| Crystal | Space group | Case | expt. | Functional | Remark | Result |
|---|---|---|---|---|---|---|
| CaZnCdWO6 | R3 | - | - | DFT (PBEsol) | doubtful: two programs disagree under PBEsol | strong-absorption onset (α = 10 μm⁻¹) 3.078 eV |
| CsRbLa2O4 | P-6m2 | -1% uniaxial strain along [1-100] | - | hybrid DFT (HSE06) | - | strong-absorption onset (α = 10 μm⁻¹) 5.551 eV; R(589 nm) 9.397 %; refractive index at 589 nm 1.884; imaginary refractive index (589 nm) 0.000; refractive index at 193 nm 2.277; imaginary refractive index (193 nm) 0.330 |
| HI3 | P21/m | - | - | ωB97X | - | strong-absorption onset (α = 10 μm⁻¹) 5.973 eV; R(589 nm) 9.516 %; refractive index at 589 nm 1.892; imaginary refractive index (589 nm) 0.000; refractive index at 193 nm 2.269; imaginary refractive index (193 nm) 0.111 |
| BaLaAgSe3 | P21/m | - | - | DFT (r2SCAN) | - | strong-absorption onset (α = 10 μm⁻¹) 2.888 eV; R(589 nm) 22.82 %; refractive index at 589 nm 2.829; imaginary refractive index (589 nm) 0.034; refractive index at 193 nm 2.100; imaginary refractive index (193 nm) 1.699 |
| AlSCl | R3m | uniaxial [11-20] strain of -0.8% | - | DD-r2SCANH | - | strong-absorption onset (α = 10 μm⁻¹) 7.496 eV; R(589 nm) 9.080 %; refractive index at 589 nm 1.863; imaginary refractive index (589 nm) 0.000; refractive index at 193 nm 2.265; imaginary refractive index (193 nm) 0.002 |
| Sr2LaRuO6 | P-1 | - | - | DFT (r2SCAN) | - | strong-absorption onset (α = 10 μm⁻¹) 2.485 eV; R(589 nm) 21.72 %; refractive index at 589 nm 2.744; imaginary refractive index (589 nm) 0.055; refractive index at 193 nm 2.227; imaginary refractive index (193 nm) 0.983 |
| ZnHgV2O7 | C2 | C2 order with 100% unlike pairs | - | hybrid DFT (HSE06) | - | strong-absorption onset (α = 10 μm⁻¹) 3.897 eV; R(589 nm) 14.59 %; refractive index at 589 nm 2.236; imaginary refractive index (589 nm) 0.000; refractive index at 193 nm 2.328; imaginary refractive index (193 nm) 1.170 |
| montroydite (HgO) | - | - | refractive index = 2.5 (montroydite, at 589 nm) | r2SCAN+D4 | - | strong-absorption onset (α = 10 μm⁻¹) 2.852 eV; R(589 nm) 21.71 %; refractive index at 589 nm 2.723; imaginary refractive index (589 nm) 0.229; refractive index at 193 nm 1.805; imaginary refractive index (193 nm) 1.069 |
| post-perovskite MgGeO3 | Cmcm | +2% biaxial strain in the (100) plane, other dimensions held | unstrained MgGeO3 (phase not stated): refractive index = 1.741 (at 589 nm, least principal value) | DFT (PBEsol) | - | strong-absorption onset (α = 10 μm⁻¹) 4.174 eV; R(589 nm) 12.80 %; refractive index at 589 nm 2.114; imaginary refractive index (589 nm) 0.000; refractive index at 193 nm 2.344; imaginary refractive index (193 nm) 0.465 |
| Na2CdBr4 | Cmmm | uniaxial [001] strain of -2.25% | - | Hartree-Fock | - | strong-absorption onset (α = 10 μm⁻¹) 11.49 eV; R(589 nm) 4.044 %; refractive index at 589 nm 1.503; imaginary refractive index (589 nm) 0.000; refractive index at 193 nm 1.572; imaginary refractive index (193 nm) 0.000 |
| InGaAl4As4P2 | Cm | lattice parameters set to InGaAl4Sb4P2 values | - | hybrid DFT (HSE06) | - | strong-absorption onset (α = 10 μm⁻¹) 2.446 eV; R(589 nm) 31.52 %; refractive index at 589 nm 3.531; imaginary refractive index (589 nm) 0.310; refractive index at 193 nm 1.357; imaginary refractive index (193 nm) 2.548 |
| AgH4WNSe4 | I-4 | - | - | HSE06+D3 | - | strong-absorption onset (α = 10 μm⁻¹) 2.304 eV; R(589 nm) 26.93 %; refractive index at 589 nm 3.157; imaginary refractive index (589 nm) 0.018; refractive index at 193 nm 1.951; imaginary refractive index (193 nm) 1.290 |
| Al2B6N5P3 | P3m1 | - | - | hybrid DFT (HSE06) | - | strong-absorption onset (α = 10 μm⁻¹) 4.364 eV; R(589 nm) 19.55 %; refractive index at 589 nm 2.585; imaginary refractive index (589 nm) 0.020; refractive index at 193 nm 3.265; imaginary refractive index (193 nm) 0.978 |
| Mg2SeS | Pmc21 | - | - | DSH | - | strong-absorption onset (α = 10 μm⁻¹) 5.884 eV; R(589 nm) 11.11 %; refractive index at 589 nm 2.000; imaginary refractive index (589 nm) 0.000; refractive index at 193 nm 3.130; imaginary refractive index (193 nm) 0.477 |
| Sc4P2SbAsO16 | Immm | uniaxial [010] strain of -2.4% | - | DFT (r2SCAN) | - | strong-absorption onset (α = 10 μm⁻¹) 5.130 eV; R(589 nm) 12.84 %; refractive index at 589 nm 2.117; imaginary refractive index (589 nm) 0.007; refractive index at 193 nm 2.312; imaginary refractive index (193 nm) 0.779 |
| Ti2Cl3Br3 | Amm2 | +3% biaxial strain in the (010) plane, other dimensions held | - | rev-vdW-DF2 | - | strong-absorption onset (α = 10 μm⁻¹) 1.019 eV; R(589 nm) 15.52 %; refractive index at 589 nm 2.259; imaginary refractive index (589 nm) 0.274; refractive index at 193 nm 1.608; imaginary refractive index (193 nm) 1.034 |
| Cu2ZnSiTe4 | Ama2 | - | - | DFT (PBEsol) | - | strong-absorption onset (α = 10 μm⁻¹) 1.145 eV; R(589 nm) 37.20 %; refractive index at 589 nm 3.779; imaginary refractive index (589 nm) 1.111; refractive index at 193 nm 1.389; imaginary refractive index (193 nm) 2.288 |
| ordered GeTe0.5S1.5 | C2 | uniaxial [010] strain of -0.5% | - | DFT (PBEsol) | - | strong-absorption onset (α = 10 μm⁻¹) 2.021 eV; R(589 nm) 34.23 %; refractive index at 589 nm 3.706; imaginary refractive index (589 nm) 0.626; refractive index at 193 nm 1.946; imaginary refractive index (193 nm) 1.915 |
| KAgPtF6 | P312 | (0001) in-plane biaxial strain of +2% | - | B3LYP | - | strong-absorption onset (α = 10 μm⁻¹) 4.495 eV; R(589 nm) 4.812 %; refractive index at 589 nm 1.562; imaginary refractive index (589 nm) 0.000; refractive index at 193 nm 1.715; imaginary refractive index (193 nm) 0.007 |
| Ag2HfBr5I | I4mm | - | - | rev-vdW-DF2 | - | strong-absorption onset (α = 10 μm⁻¹) 2.535 eV; R(589 nm) 19.58 %; refractive index at 589 nm 2.577; imaginary refractive index (589 nm) 0.151; refractive index at 193 nm 1.835; imaginary refractive index (193 nm) 1.074 |
| LaSc3O6 | R-3 | - | - | r2SCAN0 | - | strong-absorption onset (α = 10 μm⁻¹) 7.031 eV; R(589 nm) 9.559 %; refractive index at 589 nm 1.895; imaginary refractive index (589 nm) 0.000; refractive index at 193 nm 2.307; imaginary refractive index (193 nm) 0.000 |
| Pb3MgS4 | Cmmm | - | - | hybrid DFT (HSE06) | - | strong-absorption onset (α = 10 μm⁻¹) 2.467 eV; R(589 nm) 32.73 %; refractive index at 589 nm 3.658; refractive index at 193 nm 1.134; imaginary refractive index (193 nm) 2.103 |
| α-CO | P213 | uniaxial [001] strain of -3.6%, laterally clamped | CO (P213): refractive index = 1.3 (film, at 632.8 nm, 20 K, laser interferometry) | rev-vdW-DF2 | - | strong-absorption onset (α = 10 μm⁻¹) 5.734 eV; R(589 nm) 3.532 %; refractive index at 589 nm 1.463; imaginary refractive index (589 nm) 0.000; refractive index at 193 nm 1.620; imaginary refractive index (193 nm) 0.322 |
| MgSnSSe | P63mc | on the lattice of CdSnSSe | - | DD-RSH-CAM | - | strong-absorption onset (α = 10 μm⁻¹) 2.885 eV; R(589 nm) 21.95 %; refractive index at 589 nm 2.763; imaginary refractive index (589 nm) 0.000; refractive index at 193 nm 1.935; imaginary refractive index (193 nm) 1.301 |